* WS2, neutral v_W defect in a sheet, periodic cell with 36 atoms: HSE06@PBE ionization potential (IP) 6.1 eV
* NaNbSe2 (space group P63/mmc), under +1.2% of biaxial strain in the (0001) plane: HSE06 (remark: doubtful) theoretical widest band gap in the vicinity of the Fermi level 0.962 eV
* Janus SnSSe (space group P3m1), two-dimensional structure, 4-layer-thick film: HSE06@PBE theoretical minimum direct band gap 1.492 eV
* antifluorite Mg2Sn(111) surface, d_slab = 3.9 Å: PBE ionization potential (IP) 3.7 eV
* AlGa3 (space group Pm-3m): PBEsol density of states N(E) averaged over approximately EF ± 0.4 eV 0.397 states/eV per atom
* Li2Si(11-20) surface (space group R-3m), d_slab = 6.5 Å: PBEsol work function φ 3.6 eV
* CaMg, (11-20) film, about 7 Å thick ({110} on the underlying cubic axes), with La for the outermost Ca: WC density of states N(E) averaged over approximately EF ± 0.2 eV 1.468 states/eV per atom
* Pb3Si2C (space group I-4m2): RPBE (remark: doubtful: it includes the strain energy of another functional's geometry) enthalpy of formation 0.9 eV per atom
* orthorhombic ThAu (space group #63), barium atom occupying a thorium lattice site, 1 of 12 replaced: r²SCAN density of states N(E) averaged over approximately EF ± 0.4 eV 0.997 states/eV per atom
* KMgAs(11-20) surface (space group P63mc), d_slab = 8.9 Å: PBE electron affinity (EA) 1.9 eV
* MoReS4 (space group Pm): PBE+D3(BJ) (remark: without LO-TO splitting) highest-frequency Γ mode without LO–TO splitting 402 cm-1
* Ta6SnPb (space group Pm-3), Ge_Pb defect, 1 of 4 replaced: PBEsol substitution energy -1.7 eV
* GeS2 (space group C2/m), Bi_Ge defect, 1 of 12 replaced: r2SCAN+D3(BJ) M_tot per cell 1 Bohr magnetons, largest atomic spin magnetic moment 0.139 Bohr magnetons
* SiGeO4 (space group Pnc2): GLLB-SC theoretical widest band gap in the vicinity of the Fermi level 5.743 eV, theoretical highest occupied to lowest unoccupied eigenvalue gap 5.743 eV
* 2H-TaS2 (space group P63/mmc), two-dimensional structure, 2-layer-thick film: r²SCAN work function φ 6.1 eV; vs measured: TaS2 (P63/mmc): work function 5.6 eV
* Si4Ge3Sn (space group R3m): PBE theoretical highest occupied to lowest unoccupied eigenvalue gap 0.141 eV